Compound & Symmetry & Case & Functional & Remark & Volume [Å³ per atom] & measured \\
\hline
ZnPb3O4 & P4mm & +1% [100] uniaxial strain & PBE+D3 & - & 18.5 & - \\
CsCl-type CsBr & Pm-3m & at 4 GPa & PET-OMAD-S (machine-learned potential) & - & 32.2 & - \\
Ca2AsH & P-6m2 & at 6 GPa & LDA & - & 23.6 & - \\
K2NaNb3S9 & P3m1 & - & MACE-MPA-0+D3(BJ) (machine-learned potential) & - & 23.0 & - \\
MgPdF4 & Cmmm & - & PBEsol & - & 12.3 & - \\
Na & Im-3m & - & PET-OMAD-S (machine-learned potential) & - & 36.3 & volume 37.98 Å³/atom (78 K, diffraction) \\
Pb2ScNbO6 & P4/mmm & - & PBEsol & - & 13.3 & - \\
GeSi4C5 & Cm & ε_biax = +1.5% in the (100) plane & PET-OMat-S (machine-learned potential) & - & 11.3 & - \\
Ti2Cd & I4/mmm & at 1.5 GPa & PBEsol & - & 17.3 & Ti2Cd (I4/mmm) at ambient pressure: volume 18.36 Å³/atom (diffraction) \\
Ga8P7As & F-43m & - & PET-OMat-S (machine-learned potential) & - & 21.2 & - \\
Hf3ZrCN3 & Pm & - & PBEsol & - & 11.7 & - \\
CsCl-type CoHf & - & - & PBE & not the ground state & 15.7 & volume 15.84 Å³/atom (diffraction) \\
BiFeO3 & P4mm & - & rev-vdW-DF2 & - & 13.1 & BiFeO3 (R3c): volume 12.48 Å³/atom (diffraction) \\
HfTi3O8 & P2 & ε_biax = +3% in the (001) plane & GFN1-xTB (tight binding) & - & 10.0 & - \\
ZrTaN2 & P-6m2 & at 2 GPa & PBEsol & - & 11.0 & - \\
hcp Sc & P63/mmc & - & PBE & - & 24.6 & volume 25.00 Å³/atom (diffraction) \\